First-principles data

With DFT-r2SCAN, we obtain for MgSn(BO3)2 (R-3c) a calculated E_g of 4.52 eV.
Calculations on ZrPtSi (No. 186) with DFT-r2SCAN yield a ΔH_f of -1.13 eV per atom.
With PBEsol+DMFT at 600 K, we obtain for Li2NiAlO4 (No. 2) (double counting: following, kelvin: 600) a proportion of states on the magnetic ions at that gap's poorer edge of 0.0 %.
Calculations on Y2Rh2In (No. 127) with DFT-PBE yield a density of 7.71 g cm⁻³, a formation energy with respect to competing phases of 33 meV atom⁻¹, an energy of cohesion of 5.17 eV per atom and a N(E_F) of 0.59 per eV per atom.
Calculations on Li2MgF4 (No. 12) with r2SCAN+U yield a volume of 9.8 Å³ per atom.
Calculations on Cs2RbIrCl6 (No. 65) with r2SCAN+rVV10 yield a volume of 32.0 Å³ per atom.
Calculations on KFeTaN3 (No. 9) with a test of r2SCAN+rVV10's magnetic order (no splitting calculated) yield an average altermagnetic spin splitting (HSE06) of 0.000 eV.
With r2SCAN+U, we obtain for FeVO4 (iron vanadate) (No. 20) a density of 2.27 g cm⁻³ and a formation energy with respect to competing phases of 56 meV atom⁻¹. Experimentally, FeVO4 (P-1) has a density of 3650 kg/m³.
Calculations on TeO3 (tellurium trioxide) (No. 62) with DFT-r2SCAN yield a calculated E_g of 1.90 eV. As measured, TeO3 (VF3-type rhombohedral (phase I, beta-TeO3), R-3c) has a band gap of 3.25 eV (powder).
Calculations on Co3O4 (I-4) with r2SCAN+U+rVV10 yield a calculated lowest direct bandgap of 1.31 eV.
Calculations on CsRb2Bi (No. 225) with r2SCAN+rVV10 yield a density of 4.73 g cm⁻³, a formation energy with respect to competing phases of -27 meV atom⁻¹ and an energy of cohesion of 1.77 eV per atom.
Calculations on rhombohedral cesium germanium iodide with r2SCAN+rVV10 yield a static k value of 17.0.
Calculations on YbSb2O4Cl (Pnc2) with DFT-r2SCAN yield a density of 6.60 g cm⁻³, a formation energy with respect to competing phases of -29 meV atom⁻¹ and an energy of cohesion of 4.55 eV per atom.
Calculations on Ag2Pt2O7 (No. 227) with DFT-r2SCAN yield a maximum local magnetic moment of 0.14 Bohr magnetons, a μ_0M of 0.09 T, a spin polarization ratio at the Fermi energy (absolute value) of 68 % and an energetic preference for ferromagnetism over the lowest-lying alternative ordering of 20 meV per magnetic atom.
With DFT-r2SCAN, we obtain for MnCoAs (No. 62) a density of 7.48 g cm⁻³, a formation energy with respect to competing phases of 82 meV atom⁻¹, an energy of cohesion of 3.86 eV per atom and a N(E_F) of 0.65 per eV per atom.
With DFT-r2SCAN, we obtain for KCuO2 (Cmcm) a density of 3.24 g cm⁻³, a formation energy with respect to competing phases of -95 meV atom⁻¹ and an energy of cohesion of 3.77 eV per atom.
Calculations on KCoVO4 (No. 9) with r2SCAN+U yield a density of 3.10 g cm⁻³.
With DFT-r2SCAN, we obtain for Li2Mg5B4N8 (No. 5) a ΔH_f of -1.04 eV per atom.
Calculations on LiLuIn2 (No. 225) with DFT-PBE yield a ΔH_f of -0.35 eV per atom.
With DFT-r2SCAN, we obtain for ScIr2C2 (No. 164) a shear modulus of elasticity of 86 GPa and a Young's modulus E of 231 GPa.
With DFT-r2SCAN, we obtain for Ti4NH3 (No. 65) a magnetic moment of 0.00 μB per atom.
Calculations on FeZrF6 (No. 12) with DFT-r2SCAN yield a magnetic moment of 0.00 μB per atom.
With DFT-r2SCAN, we obtain for RbCoF4 (P4/mmm) a magnetic moment of 0.00 μB per atom.
With HSEsol, we obtain for NaLi3TiSe4 (P-43m) a ΔH_f of -1.32 eV per atom.